Calculated properties

crystal, symmetry, case, measured, method, V/N [A^3/atom]
GaIn3Se4, Pm, uniaxial strain ε = -3.6% along [100], -, PBE+D3(BJ), 27.6
TiIr2NbO8, Cmmm, at 8 GPa, -, PET-OMAD-S (machine-learned potential), 10.5
RuCoAl2, Fm-3m, -1.6% uniaxial strain along [111], -, GGA-PBE, 12.5
LaInSb, I41md, at 1.5 GPa, -, SevenNet-l3i5 (machine-learned potential), 30.5
MgBe2As2, P-3m1, -, -, WC, 15.7
ilmenite-type NbLiO3, R-3, ε_biax = +1.2% in the (0001) plane, unstrained NbLiO3 (R-3): volume 11.26 Å³/atom (diffraction), PET-OMat-S (machine-learned potential), 11.9
TaTiSi, Ima2, -, -, MACE-MPA-0 (machine-learned potential), 15.8
W4Se7Te, P3m1, -, -, PET-MAD-S 1.6+D3(BJ) (machine-learned potential), 21.3
L12 Ni3Fe, -, ε_biax = -2% in the (001) plane, unstrained Ni3Fe (Pm-3m): volume 11.14 Å³/atom (diffraction), CHGNet 0.3.0 (machine-learned potential), 10.8
NbBiCa2O6, I4/m, -, -, MACE-MPA-0 (machine-learned potential), 14.6
MoTa2Si6, I4/mmm, -, -, r²SCAN, 14.1
AlBAs2, P-4m2, -, -, PET-OMAD-S (machine-learned potential), 18.0
cubic MgRbF3, -, -, -, GGA-PBE, 14.1
PdAg2ZnAl4, Amm2, +0.8% biaxial strain in the (010) plane, -, GGA-PBEsol, 15.8
NbTaTi2B8, Pmmm, ε_biax = -1.5% in the (100) plane, -, GGA-PBEsol, 8.5
AlCu2Sb, Pmn21, uniaxial strain ε = +3% along [001], -, GGA-PBE, 17.0
RuCo3Si8, R-3m, -, -, GGA-PBE, 13.4
Zn3O2S, Imm2, -, -, GGA-PBE, 14.5
ScLaMgO4, I4mm, -, -, r²SCAN, 12.3
Ga2In6Te7S, Amm2, external pressure of 3 GPa, -, GGA-PBE, 28.2
Zn5Se2Te3, R3m, ε_biax = -2% in the (10-10) plane, -, SevenNet-0+D3(BJ) (machine-learned potential), 25.4
Ge4S3Se5, C2, -, -, SevenNet-l3i5 (machine-learned potential), 27.9
VTi3O8, C2/m, -, -, SevenNet-l3i5 (machine-learned potential), 10.6
Na2Ba6BiAsO12, R-3, -, -, MACE-MPA-0+D3(BJ) (machine-learned potential), 16.7